formula & space group & system & functional & result & lab value \\
\hline
BaIr₂In₃ & Cmcm, No. 63 & - & r2SCAN+rVV10 & shear modulus 27 GPa; Young modulus 74 GPa & - \\
La₃Si₅ & P-62c, No. 190 & - & r2SCAN & E_form -0.75 eV atom⁻¹ & - \\
SrCd₂As₂ & P-3m1, No. 164 & - & r2SCAN+rVV10 & net magnetic moment μ 0.00 μB/atom & - \\
MnCo₂Al₄ & R-3m, No. 166 & - & r2SCAN & largest atom-resolved magnetic moment 3.17 Bohr magnetons; magnetisation μ_0M 0.00 T; unsigned degree of spin polarisation at E_F 0.00 %; energy advantage of parallel spin alignment over the best alternative arrangement -15 meV per magnetic atom & - \\
LiHo₃GeS₇ & P6₃, No. 173 & - & r2SCAN & calculated density 5.51 g cm⁻³; ΔE vs. competing phases -1 meV per atom & density = 5.556 g/cm³ (hexagonal, X-ray density) \\
LaAgNb₂O₇(100) slab & P4/mmm, No. 123 & - & r2SCAN & surface energy σ 0.77 J/m2 & - \\
Si₂TeSe & R-3m, No. 166 & - & HSE06 & calculated bandgap energy 0.00 eV & - \\
Ca(OH)2 & P21/c & - & r2SCAN+rVV10 & shear modulus 37 GPa; Young modulus 92 GPa & Ca(OH)2 (P-3m1): shear modulus = 20.9 GPa (single crystal, Brillouin scattering); Ca(OH)2 (P-3m1): Young's modulus = 38 GPa \\
FeCo5Ga2 & P4/mmm & (100) surface & r2SCAN & surface energy σ 2.12 J/m2 & - \\
SrCa(O2)2 & C2 & - & the RPA on formation and cohesion (on r2SCAN's orbitals) & atomisation energy per atom within the random phase approximation (RPA) 4.32 eV atom⁻¹; RPA-calculated E_form -2.17 eV atom⁻¹ & - \\
BaFe2(SeO3)4 & P2/c & - & HSE06 & E_form -1.35 eV atom⁻¹ & - \\
GeV4Se4S4 & F-43m & - & r2SCAN & bulk modulus B_0 53 GPa & - \\
LaCr2Si2C & P4/mmm & - & PBEsol & shear modulus 124.1 GPa; Young modulus 297 GPa & - \\
In₂SiTe & I-42d, No. 122 & - & r2SCAN & shear modulus 22 GPa; Young modulus 58 GPa & - \\
LiMoO(PO₄) & P-1, No. 2 & - & r2SCAN+DMFT at 600 K & DMFT fractional weight of one magnetic ion species in the states at the poorer gap edge 34 % & - \\
zircon-type PrCrO₄ & - & - & r2SCAN+U & volume per atom 14.6 Å³/atom & volume = 14.45 Å³/atom (diffraction) \\
Be₂Si₂AsP₃ & C2, No. 5 & - & r2SCAN & calculated density 2.92 g cm⁻³; ΔE vs. competing phases 4 meV per atom; cohesive energy 4.15 eV atom⁻¹ & - \\
Cs₃OCl & Pnma, No. 62 & - & r2SCAN & calculated density 4.30 g cm⁻³; ΔE vs. competing phases -11 meV per atom; cohesive energy 2.83 eV atom⁻¹ & - \\
Li2SrSiTe4 & I-42m & - & r2SCAN & bulk modulus B_0 29 GPa & - \\
Cu3Ni4ScO12 & Im-3 & (110) surface & r2SCAN & surface energy σ 1.21 J/m2 & - \\
InAl₂N₃ & Cmc2₁, No. 36 & - & GW (G0W0 from r2SCAN) & calculated bandgap energy 3.96 eV & - \\
V₃GaC₂ & P6₃/mmc, No. 194 & - & r2SCAN & bulk modulus B_0 216 GPa & - \\
W2N3 & Cm & - & r2SCAN & shear modulus 197 GPa; Young modulus 481 GPa & - \\
Hf₂ZrC₂ & R-3m, No. 166 & compare: mixture & RPBE & volume V from the Hammer–Hansen–Nørskov functional (RPBE) 15.56 Å³/atom; ΔE_f (RPBE) -0.725 eV atom⁻¹ & - \\